First-principles data

| Crystal | Space group | Case | Theory | Remark | Result | measured |
|---|---|---|---|---|---|---|
| orthorhombic CoZn<sub>2</sub>O<sub>3</sub> | #36 | spins ferromagnetic | DFT (PBE) | - | heat of formation -1.17 eV/atom | - |
| Zn3N2O8 | P21/c | - | MACE-MPA-0 (machine-learned potential) | - | heat of formation -0.68 eV/atom | - |
| wurtzite aluminum phosphide | #186 | -1% uniaxial strain along [1-100] | PET-OMAD-S (machine-learned potential) | without LO-TO splitting | highest phonon wavenumber at q = 0 (without LO–TO splitting) 435 cm-1 | - |
| Na4SiCO6 | C2 | - | DFT (PBE) | - | V/N 13.2 A^3/atom | - |
| Ag2CuSn | P-6m2 | - | PET-MAD-S 1.6 (machine-learned potential) | - | V/N 18.0 A^3/atom | - |
| rhombohedral HfSi<sub>2</sub>N<sub>4</sub> | #160 | -2% biaxial strain in the (11-20) plane | HSE06@PBE | - | calculated minimum direct band gap 3.563 eV | - |
| HgSnS2 | P4mm | - | MS2 | - | calculated E<sub>g</sub> 0.00 eV | - |
| ZrTi3Si4 | P21/m | +0.75% uniaxial strain along [010] | DFT (r2SCAN) | - | V/N 15.6 A^3/atom | - |
| C54-titanium disilicide | - | +3% biaxial strain in the (010) plane | SevenNet-l3i5 (machine-learned potential) | - | V/N 14.6 A^3/atom | unstrained TiSi2 (Fddd): volume = 14.14 Å³/atom (diffraction) |
| cubic InWO<sub>3</sub> | #221 | started as Pm-3m | DFT (PBE) | - | heat of formation -1.62 eV/atom | - |
| cubic nickel disilicide (NiSi<sub>2</sub>) | #225 | -1.2% biaxial strain in the (001) plane | DFT (PBE) | - | mass per unit volume 4.746 g/cm³; mean NN distance 2.355 Å; minimum first-shell distance around Si 2.355 Å; longest Si–neighbour distance in the first coordination sphere 2.355 Å; perpendicular strain ε<sub>⊥</sub> along the (001) normal 1.700 % | unstrained NiSi2 (cubic, Fm-3m): density = 4.83 g/cm³ (298 K) |
| CoPtCu2 | Pmmm | - | DFT (PBEsol) | - | V/N 12.2 A^3/atom | - |
| rhombohedral MgZnSe<sub>2</sub> | #166 | - | PET-MAD-S 1.6 (machine-learned potential) | - | min. optical phonon freq. at Γ (imag. as negative) 64.09 cm-1 | - |
| monoclinic ScCu<sub>2</sub>InO<sub>4</sub> | #12 | - | DFT (PBEsol) | - | V/N 13.2 A^3/atom | - |
| cubic NiW<sub>2</sub> | #225 | - | DFT (PBEsol) | - | heat of formation 0.81 eV/atom | - |
| orthorhombic Ga<sub>5</sub>P<sub>2</sub>As<sub>2</sub>Sb | #44 | - | DFT-LDA | - | V/N 22.2 A^3/atom | - |
| demicheleite-(Cl) (bismuth sulfochloride) | #62 | -1% biaxial strain in the (001) plane | r2SCAN+D3(BJ) | - | m<sub>h</sub>* (harmonic average over directions) 0.817 m_0; strain-induced change in total energy 0.635 meV per atom; average in-plane stress (tensile positive) -0.383 GPa | - |
| β-Ge3N4 | P63/m | - | WC | - | V/N 12.7 A^3/atom | - |
| B3 magnesium telluride | - | - | DFT (PBEsol) | without LO-TO splitting | highest phonon wavenumber at q = 0 (without LO–TO splitting) 238 cm-1 | MgTe (phase not stated): zone-centre TO phonon = 235 cm⁻¹ (300 K, Raman spectroscopy) |
| t-selenium | - | - | DFT (r2SCAN) | doubtful: it relaxed to a cell whose proportions differ from the given one's by over 8% | elastic stiffness constant C<sub>33</sub> 80.80 GPa; elastic stiffness constant C<sub>44</sub> 14.27 GPa; Poisson's ratio (Hill) 0.270; longitudinal sound velocity v<sub>l</sub> (polycrystalline) 2.336 km/s; aggregate shear-wave velocity V<sub>S</sub> 1.311 km/s; elastic Debye temperature θ<sub>D</sub> 141.3 K | C33 = 74.1 GPa, C44 = 18.3 GPa (single crystal), Poisson's ratio = 0.27 (trigonal, isotropic value calculated from elastic data), longitudinal speed of sound = 3.35 km/s (293 K), Debye temperature = 145 K (hexagonal, 300 K); Se (amorphous): transverse speed of sound = 0.96 km/s (290 K) |
| Pb2Nb2O7 | Fd-3m | -2.4% biaxial strain in the (001) plane | DFT (PBE) | - | mass per unit volume 7.709 g/cm³; mean NN distance 2.085 Å; minimum first-shell distance around Nb 1.981 Å; longest Nb–neighbour distance in the first coordination sphere 2.014 Å; perpendicular strain ε<sub>⊥</sub> along the (001) normal 2.124 % | - |
| hexagonal PbGe | #186 | - | DFT (PBE) | - | V/N 33.1 A^3/atom | - |
| InGa4AlSb6 | Cm | +3% biaxial strain in the (001) plane | DFT (r2SCAN) | - | V/N 31.1 A^3/atom | - |
| cubic stannous fluoride (SnF<sub>2</sub>) | #225 | on the lattice of PbF2 | DFT-LDA | - | calculated minimum direct band gap 3.316 eV | - |
| hcp nickel | #194 | -2.4% biaxial strain in the (11-20) plane | DFT (PBEsol) | - | a 2.419 Å; cell parameter along the c axis 3.918 Å; mass per unit volume 9.578 g/cm³; mean NN distance 2.411 Å; minimum first-shell distance around Ni 2.411 Å; longest Ni–neighbour distance in the first coordination sphere 2.512 Å | unstrained Ni (fcc, Fm-3m): density = 8.9 g/cm³ (298 K); unstrained Ni (α, hcp, P63/mmc): a = 2.5, c = 4.09 Å |
| CdHgS2 | R3m | - | MACE-MPA-0 (machine-learned potential) | - | V/N 26.7 A^3/atom | - |
| tetragonal WReO<sub>6</sub> | #123 | +2.4% shear strain between [001] and [100] | DFT (PBE) | - | density of states within about 0.2 eV of the Fermi energy 0.172 states/eV per atom; strain-induced change in total energy 1.650 meV per atom; shear stress 1.589 GPa | - |
| Bi2Br2ClI3 | - | sheet | PBEsol+D3 | doubtful | electron affinity χ 3.80 eV | - |
| monoclinic Hf<sub>2</sub>Zr<sub>5</sub>N<sub>7</sub> | #12 | -2.4% biaxial strain in the (010) plane | DFT (PBE) | - | density of states within about 0.4 eV of the Fermi energy 0.308 states/eV per atom; strain-induced change in total energy 22.31 meV per atom; average in-plane stress (tensile positive) -12.97 GPa | - |
| rock salt magnesium sulfide | #225 | +2.25% biaxial strain in the (111) plane, other dimensions held | TASK | - | calculated minimum direct band gap 6.027 eV | - |
| monoclinic ScInO<sub>3</sub> | #8 | - | optB88-vdW | doubtful | m<sub>h</sub>* (harmonic average over directions) 2.620 m_0 | - |
| monoclinic SnGeSi<sub>2</sub>O<sub>8</sub> | #5 | +1% uniaxial strain along [100] | DFT (PBE) | - | m<sub>h</sub>* (harmonic average over directions) 3.493 m_0; strain-induced change in total energy 0.073 meV per atom; axial stress under uniaxial loading (tensile positive) 0.297 GPa | - |